With DFT (PBEsol), we obtain for Si2CSn (Pmm2) (at 1.5 GPa) a V/N of 16.5 A^3/atom.
Experimentally, unstrained La3Te4 (I-43d) has a volume of 31.88 Å³/atom (diffraction). With DFT (PBEsol), we obtain for La3Te4 (I-43d) (-2% uniaxial strain along [110]) a V/N of 30.6 A^3/atom.
With HSE12s, we obtain for Ca<sub>3</sub>SeO<sub>6</sub> (R-3, #148) a V/N of 12.0 A^3/atom.
As measured, SiS2 (I-42d) at ambient pressure has a volume of 21.34 Å³/atom (diffraction). With DFT (PBEsol), we obtain for tetragonal SiS2 (I-42d) (at 3 GPa) a V/N of 19.7 A^3/atom.
Calculations on Ta<sub>7</sub>Mo (I4/mmm, #139) (+1.5% (001) biaxial strain) with PET-OMat-S (machine-learned potential) yield a V/N of 18.1 A^3/atom.
As measured, C8H10 (P21/c) at ambient pressure has a volume of 9.18 Å³/atom (160 K, diffraction). Calculations on C<sub>8</sub>H<sub>10</sub> (P2<sub>1</sub>/c, #14) (P = 2 GPa) with r2SCAN+D3(BJ) yield a V/N of 7.4 A^3/atom.
As measured, Ni3Sn (P63/mmc) at ambient pressure has a volume of 12.89 Å³/atom (diffraction). Calculations on Ni<sub>3</sub>Sn (P6<sub>3</sub>/mmc, #194) (P = 2 GPa) with DFT (PBEsol) yield a V/N of 12.3 A^3/atom.
With optB88-vdW, we obtain for Sb3S2 (I4/mmm) a V/N of 25.9 A^3/atom.
Calculations on epsilon1-Cu<sub>3</sub>Ge (Pmmn, #59) with r2SCAN meta-GGA yield a V/N of 12.4 A^3/atom.
Calculations on Ni<sub>3</sub>Pd<sub>3</sub>Sn<sub>2</sub> (P2<sub>1</sub>/m, #11) with DFT (PBEsol) yield a V/N of 14.2 A^3/atom.
Calculations on BaSrLaNbO<sub>6</sub> (Cm, #8) with r2SCAN meta-GGA yield a V/N of 15.7 A^3/atom.
With AM05, we obtain for MoRu<sub>4</sub>Al<sub>3</sub> (P4/mmm, #123) a V/N of 13.5 A^3/atom.
Calculations on LaIrSbO<sub>6</sub> (P-31c, #163) with MACE-MPA-0 (machine-learned potential) yield a V/N of 14.2 A^3/atom.
Calculations on KScO<sub>2</sub> (P6<sub>3</sub>/mmc, #194) (P = 10 GPa) with r2SCAN meta-GGA yield a V/N of 12.7 A^3/atom.
With DFT-LDA, we obtain for Fe<sub>3</sub>SnS<sub>2</sub> (P6<sub>3</sub>/mmc, #194) a V/N of 16.1 A^3/atom.
With PET-OMAD-S (machine-learned potential), we obtain for HfAlNbN3 (P-3m1) (P-3m1 order with 0% unlike pairs) a V/N of 10.1 A^3/atom.